stishovite (SiO2) (space group P42/mnm) | r2SCAN | a-axis lattice constant: 4.183 Å | c-axis length: 2.673 Å | theoretical density: 4.266 g cm⁻³ | average distance from each atom to its closest neighbor: 1.762 Å | Si–neighbour distance averaged over the 6 closest atoms: 1.778 Å; vs experiment: a = 4.179, c = 2.665 Å (powder), density = 4.3 g/cm³ (stishovite, approximate)
L10 CuNi | PBEsol | a-axis lattice constant: 2.467 Å | c-axis length: 3.548 Å | theoretical density: 9.404 g cm⁻³ | average distance from each atom to its closest neighbor: 2.467 Å | shortest interatomic distance: 2.467 Å
trigonal CSi3 (space group P3m1, trigonal), Si-site As (AsSi) (site 6 of 6), on 1 of 24 sublattice sites | PBE | a-axis lattice constant: 3.439 Å | c-axis length: 11.72 Å | average distance from the impurity site to the 4 nearest atoms: 2.344 Å | ΔV_atom/V_atom: 0.678 %
orthorhombic SnZrHf2O8 (space group Fmm2, orthorhombic) | r2SCAN | a-axis lattice constant: 7.160 Å | lattice constant b: 7.160 Å | c-axis length: 10.49 Å
CuPt-ordered InAs0.5Sb0.5 | r2SCAN | a-axis lattice constant: 4.481 Å | c-axis length: 21.98 Å | theoretical density: 5.558 g cm⁻³ | average distance from each atom to its closest neighbor: 2.697 Å | shortest interatomic distance: 2.646 Å
cubic PbRb2Cl6 (space group Fm-3m, cubic) | r2SCAN | a-axis lattice constant: 10.27 Å; vs experiment: a = 10.2 Å (K2PtCl6 type)
hexagonal Al2H3P3O9 (space group P63/m, hexagonal), O-site F (FO) (2-fold site), on 1 of 18 sublattice sites | PBE | a-axis lattice constant: 8.077 Å | c-axis length: 7.230 Å | mean separation between the doped site and its nearest neighbour (NN): 1.716 Å | ΔV_atom/V_atom: 2.300 %
monoclinic Sb2S3 (space group C2/m, monoclinic) | PBE+D3(BJ) | a-axis lattice constant: 14.01 Å | lattice constant b: 3.796 Å | c-axis length: 9.002 Å | theoretical density: 4.734 g cm⁻³ | average distance from each atom to its closest neighbor: 2.514 Å | β (conventional cell): 95.65 °; vs experiment: Sb2S3 (orthorhombic, Pnma): density = 4.64 g/cm³
MnP, slab cut parallel to the (100) plane, approximately 10 Å thick | PBEsol | a-axis lattice constant: 3.071 Å | lattice constant b: 5.796 Å | average distance from each atom to its closest neighbor: 2.252 Å | out-of-plane distance between the outermost atoms: 9.521 Å
SnGeSb2 (space group I-42d), Bi substituting for Sn, 25% Bi | PBEsol | a-axis lattice constant: 8.219 Å | c-axis length: 6.126 Å | average distance from the impurity site to the 6 nearest atoms: 3.124 Å | ΔV_atom/V_atom: 1.337 %
4H-SiC, Si-site Al (AlSi) (site 2 of 2), on 1 of 16 sublattice sites | PBEsol | a-axis lattice constant: 3.086 Å | c-axis length: 10.14 Å | average distance from the impurity site to the 4 nearest atoms: 1.976 Å | ΔV_atom/V_atom: 1.015 %
monoclinic ordered YAlGe0.5Si0.5 (space group C2/m, monoclinic), Ge-site As (AsGe), 25% As doping | PBE | a-axis lattice constant: 15.46 Å | lattice constant b: 4.052 Å | c-axis length: 10.38 Å | average distance from the impurity site to the 9 nearest atoms: 2.900 Å | ΔV_atom/V_atom: 0.007 %
YF3 (space group Pm-3m) | r2SCAN | a-axis lattice constant: 4.350 Å | theoretical density: 2.944 g cm⁻³ | average distance from each atom to its closest neighbor: 2.175 Å | Y–neighbour distance averaged over the 6 closest atoms: 2.175 Å; vs experiment: YF3 (Pnma): density = 5.069 g/cm³
WTaTe4 (space group P-6m2), Fe substituting for Ta, 1 in 4 | rev-vdW-DF2 (remark: doubtful) | a-axis lattice constant: 3.576 Å | c-axis length: 13.98 Å | average distance from the impurity site to the 6 nearest atoms: 2.658 Å | ΔV_atom/V_atom: -1.535 %
tetragonal ordered In0.875Al0.125N (space group P-42m, tetragonal), In-site Hg (HgIn) (site 3 of 4), 7.14% Hg doping | r2SCAN | a-axis lattice constant: 4.912 Å | c-axis length: 9.933 Å | average distance from the impurity site to the 4 nearest atoms: 2.296 Å | ΔV_atom/V_atom: 0.654 %
monoclinic ordered Mg0.25Cd0.5Zn0.25O (space group Pm, monoclinic), Mg-site In (InMg), on 1 of 4 sublattice sites | r2SCAN | a-axis lattice constant: 5.520 Å | lattice constant b: 3.417 Å | c-axis length: 6.060 Å | average distance from the impurity site to the 4 nearest atoms: 2.084 Å | ΔV_atom/V_atom: 2.248 %
nitratine (NaNO3) (space group R-3c, rhombohedral), N-site Si (SiN), 12.5% Si doping | PBEsol | a-axis lattice constant: 5.155 Å | c-axis length: 16.57 Å | average distance from the impurity site to the 3 nearest atoms: 1.573 Å | ΔV_atom/V_atom: 2.480 %
MoSiC2 (space group P-4m2), Al substituting for Mo, 1 in 8 | PBEsol | a-axis lattice constant: 3.117 Å | c-axis length: 4.763 Å | average distance from the impurity site to the 4 nearest atoms: 2.028 Å | ΔV_atom/V_atom: -0.431 %
orthorhombic Mo2CeCSi2 (space group Cmmm, orthorhombic), (110) biaxial strain ε_∥ = +1%, ordered-cell indexing | PBEsol | a-axis lattice constant: 5.869 Å | lattice constant b: 5.974 Å | c-axis length: 5.351 Å
HfSiO4 (space group P21/c) | PBEsol | a-axis lattice constant: 5.323 Å | lattice constant b: 4.569 Å | c-axis length: 5.298 Å | theoretical density: 7.451 g cm⁻³ | average distance from each atom to its closest neighbor: 1.833 Å | β (conventional cell): 110.6 °; vs experiment: HfSiO4 (hafnon, zircon type, I41/amd): density = 6.976 g/cm³ (from X-ray cell)
trigonal HfSSe (space group P-3m1, trigonal), Hf-site Ge (GeHf) (next to 6 S), on 1 of 8 sublattice sites | r2SCAN+D3(BJ) | a-axis lattice constant: 3.665 Å | c-axis length: 12.06 Å | average distance from the impurity site to the 6 nearest atoms: 2.470 Å | ΔV_atom/V_atom: -1.155 %
monoclinic SnCdGe2O7 (space group C2, monoclinic) | PBE | a-axis lattice constant: 6.980 Å | lattice constant b: 8.811 Å | c-axis length: 4.922 Å | theoretical density: 5.486 g cm⁻³ | average distance from each atom to its closest neighbor: 1.838 Å | β (conventional cell): 102.4 °
rhombohedral Ti3N2 (space group R-3c, rhombohedral), N-site C (CN), 12.5% C doping | r2SCAN | a-axis lattice constant: 5.195 Å | c-axis length: 14.48 Å | average distance from the impurity site to the 6 nearest atoms: 2.118 Å | ΔV_atom/V_atom: 0.862 %
monoclinic SiCO4 (space group P21, monoclinic) | PBEsol | a-axis lattice constant: 4.478 Å | lattice constant b: 4.268 Å | c-axis length: 6.211 Å